Simulation summary

(110) BeCd2O3 surface [Cmc2_1], 15.0 Å film
functional: HSE12
remark: doubtful: it includes the strain energy of another functional's geometry
surface energy per unit area: 1.86 J m-2

Ir3MoZr4 [I4/mmm], neutral Ir_Zr, 32-atom cell
functional: HSE12s
density of states N(E) averaged over approximately EF ± 0.4 eV: 0.414 states/eV per atom

B2GeNb4Sn [P-6m2], neutral O_i, 32-atom cell, from the pure elements
functional: DFT (r2SCAN)
energy of formation: -1.49 eV

PdAuSnSb [P3m1]
functional: OFR2
density of states N(E) averaged over approximately EF ± 0.2 eV: 0.399 states/eV per atom
mean Fermi speed: 8.557 10⁵ m/s

(0001) hexagonal H3LaO3 surface, 9.5 Å film
functional: hybrid DFT (HSE06)
computed Eg^dir: 5.497 eV

Lu4O3S5 [Cm]
functional: SCAN+rVV10
remark: doubtful: it includes the strain energy of another functional's geometry
mixing energy relative to LuO2 and LuS2 in the C2/m structure: 81.45 meV per atom

Rb2SrSnTe4 [I-42m], (100) surface, 13.0 Å film
functional: DFT (LDA)
electron affinity: 4.18 eV

(11-20) Cl2FrK surface [R-3m], 7.0 Å film
functional: hybrid DFT (HSE06)
surface energy per unit area: 0.20 J m-2

SrIrBN [P4/nmm], (100) surface, 16.9 Å film
functional: HSE12
remark: doubtful: it includes the strain energy of another functional's geometry
surface energy per unit area: 1.55 J m-2

BO3Tl3 [P6_3/m], neutral V_Tl, 28-atom cell, from the pure elements
functional: DFT (PBEsol)
energy of formation: 1.34 eV

Al2Ga2RuSc3Zn [Amm2]
functional: DFT (r2SCAN)
average distance from Zn to its 6 nearest neighbors: 2.650 angstrom

InAlS2 [Ima2], (010) surface, 4.5 Å film
functional: DFT (r2SCAN)
computed band gap Eg: 2.21 eV

N6NbTi3Zr2 [Pm], neutral Zr_Ti (site 3 of 3), 24-atom cell
functional: WC
density of states N(E) averaged over approximately EF ± 0.4 eV: 0.380 states/eV per atom

(110) AgAuScY surface [P4mm], 7.3 Å film
functional: TM
E_vac − EF: 3.44 eV

Bi2Nb4Si, (100)-oriented film, about 10 Å thick (on the ordered crystal's own axes), with Ti for the outermost Nb
functional: HSE03
density of states N(E) averaged over approximately EF ± 0.2 eV: 0.625 states/eV per atom

Sr2CuO3 [Immm]
functional: PBEsol+DMFT
maximum dynamically screened moment of a d shell in the paramagnetic state: 0.130 μ_B
highest instantaneous on-site magnetic moment of the d electrons: 0.759 μ_B

Ag3Al2O6Sc [C2/m]
functional: r2SCAN+rVV10
remark: doubtful: it includes the strain energy of another functional's geometry
formation energy per atom: -2.34 eV atom⁻¹

Mg4SrY3 [P4/mmm]
functional: WC
density of states N(E) averaged over approximately EF ± 0.4 eV: 1.031 states/eV per atom

Co2Hf3Li3 [P-62m]
functional: MACE-MPA-0 (machine-learned potential)
average volume per atom: 17.0 Å3/atom

(100) Cs2I4Mg surface [I4/mmm], 8.7 Å film
functional: hybrid DFT (HSE06)
computed band gap Eg: 3.38 eV

(110) Fe2PdTi3 surface [P4/mmm], 8.1 Å film
functional: r2SCAN+rVV10
E_vac − EF: 4.43 eV

(100) ordered Ge2.5Si1.5C surface [Imm2], 5.4 Å film
functional: DFT (PBEsol)
remark: doubtful: the cells may differ in a second way, such as a distortion that only some of them made, so their differences needn't come from the stated change
E_vac − EF: 4.75 eV

LiSr2AgO4 [P4/mmm], neutral Ag vacancy, 32-atom cell
functional: hybrid DFT (HSE06)
remark: doubtful
computed maximum gap around the Fermi energy: 1.105 eV

(11-20) NiP2Si surface [P3m1], 6.9 Å film
functional: TASK
density of states N(E) averaged over approximately EF ± 0.2 eV: 0.485 states/eV per atom

MgNiSi [P4/nmm]
functional: hybrid DFT (HSE06)
density of states N(E) averaged over approximately EF ± 0.4 eV: 0.377 states/eV per atom

(11-20) CoNi4Pd surface [P3m1], 3.8 Å film
functional: hybrid DFT (HSE06)
computed band gap Eg: 0.00 eV

ordered Mg0.25Zn0.75Te, (11-20)-oriented film, about 11 Å thick, with Se for the outermost Te
functional: HISS
electron affinity: 2.90 eV

ordered Hf0.8Zr0.2C [I4/m]
functional: DFT (r2SCAN)
a-axis lattice constant: 7.360 angstrom
c: 4.655 angstrom
mass density: 11.40 g cm⁻³
mean NN distance: 2.318 angstrom
minimum distance between any two atoms: 2.315 angstrom

(100) AgAuCl6Cs2 surface [I4/mmm], 3.6 Å film
functional: DFT (LDA)
ionization energy: 5.89 eV

rock-salt CTa
functional: DFT (LDA)
average volume per atom: 10.8 Å3/atom
experiment: volume 11.04 Å³/atom (diffraction)

TaNb5As2P4 [P1], neutral Ta vacancy, 48-atom cell, from the pure elements
functional: DFT (PBEsol)
energy of formation: 4.69 eV

CsCuBi2S4 [Cmcm]
functional: r2SCAN+rVV10
remark: doubtful: it includes the strain energy of another functional's geometry
formation energy per atom: -0.73 eV atom⁻¹